Simulation summary

crystal  space group  case  functional  result  measured
Cd2GeSiP4  I-4  -  a fit to the RPA's screening (on r²SCAN's bands)  range-separation parameter μ 1.24 Å⁻¹  -
pyrite-type PdAs2  -  (100) face  r²SCAN  r²SCAN adsorption energy E_ads of molecularly adsorbed O2 -0.36 eV  -
MgNiO3  C2/m  -  r²SCAN+rVV10  net spin moment 0.00 μB/atom  -
TaNTe  P4/nmm  -  r²SCAN  net spin moment 0.00 μB/atom  -
GdNaI4  P2/c  -  an estimate of Ce³⁺'s light (PBEsol ΔSCF and a learned potential's force constants, scaled to measurement)  estimated Ce³⁺ 5d→4f emission energy 3.21 eV  -
Rh2Mo2Ti2C2N  P63mc  -  r²SCAN  net spin moment 0.00 μB/atom  -
Ni6B5  C2/c  (001) face  the study of adsorption in HSE06+D4 (starting from r²SCAN's structures)  energy of adsorption of hydrogen from D4-corrected HSE06 -0.58 eV; CO adsorption energy (HSE06+D4) -1.64 eV; E_ads(H) − E_ads(CO) (HSE06+D4) 1.05 eV  -
SnZnHgCuLi3SiS8  P2  -  r²SCAN  ε_elec from r2SCAN 5.55  -
half-Heusler PtHfGe  -  -  r²SCANh  calculated bandgap energy 1.69 eV  -
PtCa2  Pnma  (010) face  r²SCAN  γ_surf 0.70 J/m²  -
Lu8Si4O21  P1  -  r²SCAN  formation energy from the elements -3.45 eV/atom  -
PbCl2-type SrF2  -  -  r²SCAN  volumetric mass density 4.74 g/cc; E_hull (compound itself excluded from the hull) 27 meV/atom; E_coh 5.40 eV/atom  SrF2 (Fm-3m): density 4.24 g/cm³ (293 K), cohesive energy 368.3 kcal/mol
BiAsO3  P21212  (110) face  r²SCAN  ionization potential (IP) 5.62 eV  -
Mn8Co15AuSn8  F-43m  -  r²SCAN  net spin moment 1.34 μB/atom  -
TaCu2RbTe4  Ama2  neutral Cu vacancy defect (VCu), Cu-rich  r²SCAN+rVV10  energy of formation 0.99 eV  -
V3Ca3Sr2O13  P1  -  r²SCAN+rVV10  volumetric mass density 3.74 g/cc; E_hull (compound itself excluded from the hull) 12 meV/atom; E_coh 6.05 eV/atom  -
Ir2Os  Immm  (031) face  RPBE  ΔE_N (RPBE) -0.49 eV; ΔE_O (RPBE) 0.33 eV; RPBE adsorption energy difference E_ads(N) − E_ads(O) -0.82 eV  -
Er2RhSi3  P63/mmc  (10-12) surface  r²SCAN+rVV10  γ_surf 1.87 J/m²  -
ZrCo2Ge  Fm-3m  -  r²SCAN  incompressibility 179 GPa  -
W3HfMgO12  P213  -  r²SCAN  net spin moment 0.00 μB/atom  -
GeS2  I-42d  -  r²SCAN  V/N 24.3 Å3/atom  volume 22.88 Å³/atom (diffraction)
Bi2YO4Cl  P4/mmm  -  HSE  calculated smallest valence-to-conduction band separation at the same k-point 2.87 eV; calculated Eg^SOC 2.22 eV; volumetric mass density 7.55 g/cc; E_hull (compound itself excluded from the hull) -71 meV/atom  band gap 2.5 eV (powder, diffuse reflectance)
Zn2Pt2ScBa3O3  P4/nmm  -  r²SCAN  net spin moment 0.00 μB/atom  -
PtBaSi3  I4mm  -  r²SCAN  net spin moment 0.00 μB/atom  -